Computed values

hexagonal TiSiC₂ [P6₃mc, #186], -2% (0001) biaxial strain by PET-OMAD-S (machine-learned potential) -> wavenumber of the lowest-lying optical phonon at the Brillouin zone centre (negative if imaginary) 95.50 cm-1
PbSnSeTe [P4/mmm], +3.6% biaxial strain in the (001) plane by PBE -> (001) out-of-plane strain -0.547 %
orthorhombic ZnSc₂S₂Se₂ [Cmm2, #35] by LDA -> shear sound speed (polycrystalline) 1.606 km s⁻¹, Debye temperature from elastic wave velocities 186.1 K
hexagonal Co₅Cu [P-62m, #189] by vdW-DF2 -> calculated bandgap energy 0.00 eV
GaTe, sheet, on the lattice of GaSe by PBE0@PBE -> calculated minimum direct band gap 3.606 eV
rhombohedral PbZnTe₂ [R-3m, #166] by PBE -> density 7.474 g/cc, mean NN distance 3.012 Å, lattice constant a 4.327 Å, unit-cell parameter c 21.70 Å, mean distance d_avg of the 6 nearest atoms from the Te site 3.092 Å
GaIn2BP4 [Pm] by PBE -> calculated bandgap energy 0.21 eV
orthorhombic Ga₂AlSb₃ [C222₁, #20] by TPSS -> calculated bandgap energy 0.60 eV
Hf2ZrSe4Te2 [C2/m], +3.6% biaxial strain in the (100) plane by PBE+D3(BJ) -> lattice constant a 14.25 Å, lattice parameter b 3.906 Å, unit-cell parameter c 9.336 Å, density 6.841 g/cc, mean NN distance 2.713 Å, minimum first-shell distance around Hf 2.653 Å
MgSiO3 [C2/m], +2.25% uniaxial strain along [010], other dimensions held by PBE (remark: without LO-TO splitting) -> highest optical phonon frequency at Γ 993 cm-1 [experiment: unstrained MgSiO3 (R-3): highest zone-centre phonon = 802 cm⁻¹ (powder, 293 K, Raman spectroscopy)]
hexagonal MoReS₄ [P-6m2, #187] by r2SCAN -> magnetic moment per atom 0.15 μ_B/atom
trigonal ordered Mg₀.₂₅Cd₀.₂₅Zn₀.₅O [P3m1, #156] by PBE -> lattice constant a 3.362 Å, unit-cell parameter c 10.97 Å, density 5.125 g/cc, mean NN distance 2.017 Å, minimum first-shell distance around Zn 1.989 Å, maximum first-shell Zn–neighbour separation r_max 2.035 Å